Computed values

monoclinic CuVI2F (C2/m, monoclinic), at 6 gigapascals by rev-vdW-DF2+U -> magnetic moment 0.00 μB/atom
Au (Fm-3m) by EAM (force field) -> shear modulus (Hill average) 27.53 GPa, Young's modulus (Hill average) 78.29 GPa, elastic constant C11 186.5 GPa, elastic constant C12 157.5 GPa, elastic constant C44 42.21 GPa, Poisson's ratio (Hill average) 0.422 [measured: shear modulus = 27.9 GPa (fcc), Young's modulus = 78 GPa (293 K), C11 = 192.44 GPa (single crystal, 296.5 K), C12 = 157 GPa (fcc, single crystal, 298 K), C44 = 42 GPa (cubic, single crystal, 296.5 K), Poisson's ratio = 0.42 (fcc, as drawn)]
orthorhombic NiAuPtFe (Pmmm, orthorhombic) by DFT-r2SCAN (remark: not the ground state) -> density of states within about 0.2 eV of the Fermi level 0.651 states/eV per atom, mean Fermi velocity 3.152 10⁵ m/s, spin polarisation near the Fermi level -68.11 %, largest spin moment on one atom 3.436 μB
orthorhombic Zn5SSe3Te (Imm2, orthorhombic), (001) in-plane biaxial strain of -0.8% by DFT-r2SCAN -> theoretical band gap 1.46 eV
delafossite AlCuO2 (R-3m, rhombohedral) by DFT-PBEsol (remark: without LO-TO splitting) -> highest zone-center phonon 753 cm-1 [measured: highest zone-centre phonon = 767 cm⁻¹ (delafossite, powder, Raman spectroscopy)]
stannite ZnCu2GeTe4, ε_biax = +2.4% in the (001) plane, all other strains zero by DFT (LDA) (remark: doubtful) -> density of states within about 0.2 eV of the Fermi level 0.106 states/eV per atom
TiSiTe, atomically thin sheet, keeping the ZrSiTe lattice by DFT (LDA) -> work function 5.04 eV
monoclinic AgAu3Pd2 (C2/m, monoclinic), (001) in-plane biaxial strain of +1% by TPSS -> theoretical band gap 0.00 eV
TiCoNiSi6 (P3m1), +2% uniaxial strain along [1-100], other dimensions held by AM05 -> energy relative to the unstrained cell 3.894 meV/atom, uniaxial stress, positive in tension 4.543 GPa
hexagonal LiC12 (P6/mmm, hexagonal) by rev-vdW-DF2 -> volume 8.5 Å³/atom
A-type Y2O3 (P-3m1) by PET-OMat-S (machine-learned potential) -> volume 13.7 Å³/atom [measured: Y2O3 (Ia-3): volume = 14.90 Å³/atom (295 K, diffraction)]
PtZrSn2S4Se4, atomically thin sheet, +3% in-plane uniaxial strain perpendicular to the shortest lattice vector by DFT-PBEsol -> electron affinity 5.36 eV
orthorhombic H2TeO4 (P2_12_12_1, orthorhombic), ε_biax = -2.25% in the (001) plane, all other strains zero by r2SCAN+D3(BJ) -> mean distance to the nearest neighbour 1.321 Å, shortest distance from H to its first shell of neighbours 0.986 Å, longest distance from H to its first shell of neighbours 1.008 Å
calcium-ferrite-type Co2CaO4, under uniaxial strain of -0.5% in the [100] direction by DFT-r2SCAN (remark: doubtful) -> hole mass (harmonic mean over directions) 6.847 m_e
Mg3Zn5O8 (P3m1), +3% uniaxial strain along [1-100] by rigid-ion Morse (force field) -> volume 11.8 Å³/atom
tetragonal NbSeF2 (P4/mmm, tetragonal), keeping the NbSF2 lattice by DFT-PBEsol -> mean distance to the nearest neighbour 2.104 Å, mean distance from the Se site to its 2 nearest neighbours 2.339 Å
Ba4MgZnAs4 (I222), -0.75% biaxial strain in the (001) plane by DFT-PBE -> theoretical smallest direct gap 0.709 eV
rutile GeO2 (P42/mnm), +2% biaxial strain in the (001) plane by DFT-PBEsol -> strain normal to the (001) plane -1.155 %
B31 NiSi, (010) in-plane biaxial strain of -2.4% by DFT-PBEsol -> volume 11.6 Å³/atom [measured: unstrained NiSi (Pnma): volume = 12.09 Å³/atom (diffraction)]
tetragonal TaTiBa2O6 (P4/mmm, tetragonal), (001) in-plane biaxial strain of -1% by MACE-MPA-0 (machine-learned potential) -> energy relative to the unstrained cell 2.762 meV/atom, mean in-plane stress, positive in tension -3.257 GPa
monoclinic In2CuAgSe4 (C2, monoclinic) by PET-OMat-S (machine-learned potential) -> volume 27.1 Å³/atom
tetragonal ZrGeO4 (P-4m2, tetragonal) by MS2 -> volume 10.6 Å³/atom [measured: ZrGeO4 (I41/a): volume = 10.41 Å³/atom (diffraction)]
cubic Cr4AlCuS8 (F-43m, cubic), under uniaxial strain of -1% in the [111] direction by DFT-PBE -> volume 17.6 Å³/atom
Al3PAs2 (I-4m2) by DFT-PBEsol -> volume 22.1 Å³/atom